DFT results

MACE-MPA-0 (machine-learned potential) run on Cd3BeSeTe3 (Amm2) finished: B_0 = 43 GPa
DFT-r2SCAN run on magnesium boron nitride (P4/mmm), at 5 GPa finished: B_0 = 146 GPa
DFT-PBEsol run on tetragonal zirconium oxide, at 20 GPa finished: B_0 = 289 GPa; vs measured: ZrO2 (P21/c) at ambient pressure: bulk modulus 187 GPa (single crystal, average of single-crystal elastic constants from Brillouin scattering)
MACE-MPA-0 (machine-learned potential) run on In2BaSe4 (I422) finished: B_0 = 22 GPa
PET-MAD-S 1.6 (machine-learned potential) run on Cu2AgI4 (P-42m) finished: B_0 = 22 GPa
PET-MAD-S 1.6 (machine-learned potential) run on InGaAl3As5 (Imm2) finished: B_0 = 65 GPa
DFT-PBEsol run on strontium hexafluoroplumbate (Fm-3m) finished: B_0 = 47 GPa
DFT-PBEsol run on Pt4Zr3As4 (I-42m) finished: B_0 = 128 GPa